Computed values

TiCo2Pt (P4/mmm) by PBEsol -> net magnetization 0.40 Bohr magnetons per atom
LaAuAlGa2 (Imm2) by r2SCAN -> calculated band gap Eg 0.00 eV
intermetallic MoFeIr2 (No. 123) by PBEsol -> formation energy from the elements -0.21 eV per atom
PuRh3B2 (P6/mmm) by PBEsol -> unit-cell edge length a 5.548 Å, lattice parameter c 2.896 Å, ρ 12.36 g/cm³, mean nearest-neighbour (NN) spacing 2.282 Å, average distance from Rh to its 4 nearest neighbors 2.159 Å
AgCu (Cmmm) by EAM (force field) -> cell volume per atom 14.8 Å3/atom
intermetallic CrRu2ZnGa (No. 123), m/n superlattice, m = 1, n = 1 by MACE-MPA-0 (machine-learned potential) -> cell volume per atom 13.7 Å3/atom
ordered Cs0.5K0.5BaSb (No. 187), m/n superlattice, m = 2, n = 2 by HSEsol -> compression modulus 25 GPa
Nb6GeSb (No. 200), m/n superlattice, m = 1, n = 1 by r2SCAN -> ρ 8.787 g/cm³, mean nearest-neighbour (NN) spacing 2.658 Å, unit-cell edge length a 5.218 Å, average distance from Ge to its 12 nearest neighbors 2.909 Å, average distance from Sb to its 12 nearest neighbors 2.926 Å
cubic Laves phase LaOs2 by HISS -> cell volume per atom 18.9 Å3/atom [lab value: volume 19.29 Å³/atom (diffraction)]
ordered Hf0.5Ti0.5Fe4Zn (No. 115), m/n superlattice, m = 1, n = 1 by r2SCAN (remark: doubtful) -> average DOS within approximately ±0.4 eV of the Fermi level 0.717 states/eV per atom, spin polarization P close to the Fermi level -31.60 %
vanadium(IV) telluride (VTe2) (No. 164) by rVV10 -> formation energy from the elements -0.24 eV per atom
magnesium manganese molybdenum oxide (MgMnMo2O8) (No. 2), m/n superlattice, m = 2, n = 2 by r2SCAN (remark: not the ground state) -> ρ 5.001 g/cm³, mean nearest-neighbour (NN) spacing 1.865 Å, unit-cell edge length a 4.716 Å, unit-cell edge length b 5.711 Å, lattice parameter c 9.844 Å, average distance from Mg to its 6 nearest neighbors 2.097 Å
intermetallic YPtNiIn (No. 186) by LDA -> average DOS within approximately ±0.4 eV of the Fermi level 0.602 states/eV per atom
intermetallic Fe2Pt3Co (No. 123) by r2SCAN+rVV10 (remark: doubtful: it includes the strain energy of another functional's geometry) -> formation energy from the elements -0.27 eV per atom
FrCsPtH2 (I4mm), 1 + 1 superlattice by r2SCAN -> electron effective mass m* 0.37 m_0
TiTaCu (P4/nmm) by HSE06 -> formation energy from the elements -0.04 eV per atom
ordered ReSSe0.5Te0.5 (No. 156) by LAK -> average DOS within approximately ±0.4 eV of the Fermi level 0.755 states/eV per atom
intermetallic TiRhNi4 (No. 216) by WC -> calculated band gap Eg 0.00 eV
chromium nickel boride (Cr2NiB2) (No. 71) by MACE-MPA-0 (machine-learned potential) -> Debye temperature from elastic constants 788.2 K
FeNi2W (P4/mmm) by HSE12s -> calculated band gap Eg 0.00 eV
TaNi3AlGa (Pmmm), 2 + 2 superlattice by PET-OMat-S (machine-learned potential) -> cell volume per atom 12.9 Å3/atom
ordered Ba0.5Sr0.5S3 (No. 5), m/n superlattice, m = 1, n = 1 by r2SCAN -> formation energy from the elements -1.25 eV per atom
intermetallic Ti2Zn3Rh3 (No. 166), m/n superlattice, m = 1, n = 1 by r2SCAN -> formation energy from the elements -0.45 eV per atom
ordered CuCNSe0.5S0.5 (No. 6), m/n superlattice, m = 1, n = 1 by revTPSS (remark: doubtful: it includes the strain energy of another functional's geometry) -> formation energy from the elements 0.29 eV per atom
intermetallic Co2Cu2NiAg (No. 8), m/n superlattice, m = 2, n = 2 by vdW-DF-cx (remark: doubtful: it includes the strain energy of another functional's geometry) -> formation energy from the elements 0.21 eV per atom
Cs2LaScCd2S6 (C2/m), 1 + 1 superlattice by PBEsol -> E_onset (α = 10 μm⁻¹) 2.766 eV, optical reflectance for 589 nm light 21.66 %, real part of the complex refractive index at 589 nm 2.741, extinction coefficient k at 589 nm 0.000, real part of the complex refractive index at 193 nm 1.986, extinction coefficient k at 193 nm 1.601
Cu2O3 (Fdd2) by MACE-MPA-0+D3(BJ) (machine-learned potential) -> compression modulus 109 GPa
CsRbCd2Sb2 (P4mm) by optB88-vdW -> average DOS within approximately ±0.4 eV of the Fermi level 0.143 states/eV per atom, isotropic shear modulus μ (Hill approximation) 9.49 GPa, VRH-averaged elastic modulus E 24.68 GPa, elastic constant C11 38.14 GPa, elastic constant C12 12.05 GPa, elastic constant C13 13.86 GPa
intermetallic MnNbCo4 (No. 216), m/n superlattice, m = 1, n = 1 by PBEsol -> net magnetization 1.19 Bohr magnetons per atom
Po3Bi2, two-dimensional structure, untwisted bilayer, Po over a subsurface Po site of the other layer by r2SCAN+D3(BJ) -> conduction band minimum below the vacuum level 4.47 eV
ordered Ga0.5Al0.5O (No. 166) by LDA -> average DOS within approximately ±0.4 eV of the Fermi level 0.036 states/eV per atom
silver mercury gallium oxide (AgHgGa2O4) (No. 187) by PBEsol -> cell volume per atom 12.5 Å3/atom